Simulation summary

crystal, space group, case, functional, remark, cell volume per atom [Å^3/atom], expt.
hcp Fe, P63/mmc, +1.5% uniaxial strain along [11-20], GGA-PBE, doubtful, 10.2, "unstrained Fe (Im-3m): volume 11.77 Å³/atom (300 K, diffraction)"